Simulation summary

compound  space group  case  theory  remark  calculated bandgap [eV]  observed
Fe2CoB2  P4/mbm  -  BEEF-vdW  -  0.00  -
YNbSe4  C2/c  -  r2SCAN-L  doubtful: the gap is so narrow that the bands may be crossed or inverted  0.06  -
Cs2KI3  P-3m1, trigonal  -  HSE12s  -  4.81  -
La4As2TeS  Imma, orthorhombic  -  HISS  -  0.00  -
PtCoGa  P-1, triclinic  -  PBEsol  -  0.00  -
K2Po  Fm-3m  (111) surface, 14.3 Å film  HSE06  -  2.30  -
CuInSe2  I-42m, tetragonal  -  HSE06  -  2.28  CuInSe2 (chalcopyrite, I-42d): band gap = 1.04 eV (single crystal, 300 K, spectroscopic ellipsometry)
Ga4N2PSb  Amm2, orthorhombic  -  HSE06  -  0.00  -
RuNi5  Pmmn  (010) surface, 7.5 Å film  HSE06  -  0.00  -
Hf2ZnN  -  thin film exposing the (11-20) face, approximately 10 Å thick, indexed in the ordered unit cell, with Mg on the outermost Zn sites  PBEsol  -  0.00  -
Al2Ga4Te3S3  Cm, monoclinic  -  HSE12s  -  2.36  -
AgCu9  P4/mmm  (101) surface, 5.1 Å film  HSEsol  -  0.00  -
Ruddlesden-Popper Ba2SnO4(100) surface  I4/mmm, tetragonal  8.3 Å thick film  HSE06  -  3.57  -
YAlO3  -  thin film exposing the (010) face, ~11 Å thick, indexed on the ordered crystal's axes  PBEsol  -  3.73  -
Ta2Re3W2  Cm  -  HSE06  -  0.00  -
Mg2PdAl  P6_3/mmc, hexagonal  -  BLYP  -  0.00  -
Hf5C4N  C2/m, monoclinic  -  BEEF-vdW  -  0.00  -
Ba2Rh2Zn(11-20) surface  R-3m, rhombohedral  6.7 Å thick film  r2SCAN  -  0.00  -
NaIO3(100) surface  Pnma, orthorhombic  12.8 Å thick film  HSEsol  -  4.96  -
ScAgTe2  P-421m  -  HISS+SOC  -  1.19  -
Na2Nb2Se3Te  Cm, monoclinic  -  mBEEF  -  0.69  -
Ir5InAl4(110) surface  P4/mmm, tetragonal  8.4 Å thick film  HSE06  -  0.00  -
Sn2Se3  Pnma  (001) surface, 14.3 Å film  HSE06  -  0.98  -
Sr5Ca(010) surface  Pmmn, orthorhombic  6.2 Å thick film  PBEsol  -  0.00  -
Cs2PbF2Cl2(100) surface  I4/mmm, tetragonal  4.9 Å thick film  N12-SX  -  5.14  -
Ni5GeAs2  -  thin film exposing the (001) face, approximately 11 Å thick, indexed in the ordered unit cell, with Bi on the outermost As sites  HSE06  -  0.00  -
NaLiTa2S4  P-3m1, trigonal  -  HSE06  -  1.07  -
Si4GeCSn2  Pm, monoclinic  -  MS-B86bl  -  0.00  -
Na3H2I  -  thin film exposing the (100) face, ~9 Å thick, indexed on the ordered crystal's axes  PBEsol+D3(BJ)  -  3.61  -
KLiO(001) surface  Cmce, orthorhombic  9.6 Å thick film  HSEsol  -  3.22  -
YAgSSe  P2_1, monoclinic  -  LDA  -  0.90  -
HfZrCu3  Cmcm, orthorhombic  -  r2SCAN  -  0.00  -